Calculated properties

We ran r2SCAN on Mg2Pt9Ga in P4/mmm and found that its L* is 84, its CIELAB a* is -6, its color parameter b* is -1 and its metric chroma C*_ab is 6.
When BaSiB2Se6 in P1 is calculated with r2SCAN, the 5p-projected electron count per Ba site in the occupied bands is 6.0, the barycentre of the filled part of the Ba 5p band referenced to the valence band edge E_v is -12.71 eV, the 3p-projected electron count per Si site in the occupied bands is 2.3, the 2p-projected electron count per B site in the occupied bands is 2.3, the 4p-projected electron count per Se site in the occupied bands is 4.4 and the barycentre of the filled part of the Se 4p band referenced to the valence band edge E_v is -2.51 eV.
We ran r2SCAN on NaBeB3O6 in Pna21 and found that its E_form is -2.62 eV/atom.
When Sc4RhPt2 in R-3m is calculated with r2SCAN, the average Sc Bader charge is 1.59 e, the average Rh Bader charge is -1.42 e and the average Pt Bader charge is -2.47 e.
We ran r2SCAN on Li2BeH4 in I-42m and found that its average atomic basin volume of lithium from Bader analysis is 3.7 Å³, its average atomic basin volume of beryllium from Bader analysis is 2.1 Å³ and its average atomic basin volume of hydrogen from Bader analysis is 14.0 Å³.
We ran r2SCAN on Ba3ZnTa2O9 in P-3m1 and found that its bulk elastic modulus is 152 GPa.
We ran r2SCAN on AgBeF3 in C2/c and found that its zz component of the Be electric-field-gradient tensor in its principal axis system is -0.30 ×10²¹ V/m², its EFG asymmetry parameter η at the Be site is 0.83, its magnitude of the Be quadrupole coupling constant is 0.385 MHz and its highest ν_NQR(Be) is 0.214 MHz.
We ran r2SCAN on Mg2SbN in P6_3/mmc and found that its E_form is -0.67 eV/atom.
We ran r2SCAN on CeNbO4Cl in C2/m and found that its m*_DOS (electrons) is 22 m₀, its conduction-band effective DOS at 300 K is 2.6e+21 cm^-3, its energy difference between the first and second conduction bands is 0.00 eV, its effective hole mass is 2.2 m₀, its valence-band density-of-states effective mass is 8.7 m₀ and its 300 K effective density of valence-band states N_V is 6.4e+20 cm^-3.
We ran r2SCAN on SrCa2Ag2Ge2 in R-3m and found that its average atomic basin volume of strontium from Bader analysis is 21.0 Å³, its average atomic basin volume of calcium from Bader analysis is 15.5 Å³, its average atomic basin volume of silver from Bader analysis is 28.5 Å³ and its average atomic basin volume of germanium from Bader analysis is 34.4 Å³.
When CsFeBP2O8(OH) in P2_1/c is calculated with r2SCAN+U, the C46 is 21.6 GPa.
When TiNb2Mn3 in P4/mmm is calculated with r2SCAN, the shortest Nb–Mn distance is 2.61 Å and the shortest Ti–Mn distance is 2.61 Å.
We ran r2SCAN on La5Bi2O12 in C2/m and found that its worst-axis ρ_0λ is 737 ×10⁻¹⁶ Ω m².
We ran r2SCAN on CuAl2(P2O7)2 in P21/c and found that its bulk-to-shear modulus ratio is 1.24, its longitudinal wave velocity is 7.26 km s⁻¹, its sound velocity v_T (shear mode) is 4.53 km s⁻¹, its average elastic wave velocity v_m is 4.99 km s⁻¹, its T_D is 651 K and its minimum lattice thermal conductivity κ_min is 1.7 W/m·K.
When NaMn(SCN)3·3H2O in P-3 is calculated with r2SCAN+rVV10, the average electron effective mass is 17.00 m₀.
When Ba5In in C2/m is calculated with r2SCAN, the Drude plasma energy ħΩ_p is 1.56 eV, the square root of the mean-square Fermi velocity is 2.40 ×10⁵ m/s, the figure of merit ρ_0λ is 52.5 ×10⁻¹⁶ Ω m², the smallest principal plasma frequency is 1.03 eV, the maximum Drude plasma frequency is 2.12 eV and the ρ × λ (best axis) is 31.9 ×10⁻¹⁶ Ω m².
We ran r2SCAN on Y2Sc2C in P-3m1 and found that its DOS at E_F is 0.54 per eV per atom.
When MgHfPdPt in F-43m is calculated with r2SCAN, the Fermi-level density of states g(E_F) in the presence of SOC is 0.50 per eV per atom.
We ran r2SCAN+rVV10 on α-As2Te3 and found that its bulk-to-shear modulus ratio is 1.43, its longitudinal wave velocity is 2.90 km s⁻¹, its sound velocity v_T (shear mode) is 1.74 km s⁻¹, its average elastic wave velocity v_m is 1.93 km s⁻¹, its T_D is 186 K and its minimum lattice thermal conductivity κ_min is 0.37 W/m·K. As measured, it has a transverse speed of sound of 1 km/s (single crystal) and a Debye temperature of 179 K (polycrystal, calorimetric, low-temperature specific heat). As measured, As2Te3 (amorphous) has a longitudinal speed of sound of 1.6 km/s (295 K, stress wave across film thickness, picosecond pump-probe).
When Ba3Au in Pnma is calculated with r2SCAN, the average Ba Bader charge is 0.62 e and the average Au Bader charge is -1.87 e.
We ran r2SCAN on MgAg2Au5 in I4/mmm and found that its volume per atom is 17.3 Å³/atom.
We ran r2SCAN+U on FeAuF6 in R-3 and found that its average Fe Bader charge is 2.15 e, its average Au Bader charge is 1.69 e and its average F Bader charge is -0.64 e.
When Ni2TiGa in P63/mmc is calculated with r2SCAN, the bare conduction-electron plasma energy E_p is 4.07 eV, the lowest unscreened intraband plasma energy over electric-field directions is 3.19 eV, the lowest plasmon energy is 15.12 eV, the solar absorptance at zero transmittance is 46 %, the T_vis of a 10 nm film is 16 % and the energy width ΔE of the hyperbolic window is 0.00 eV.
When TlTm2CuS4 in Cmcm is calculated with HSE06 (remark: 4f levels left out), the calculated band gap is 1.74 eV.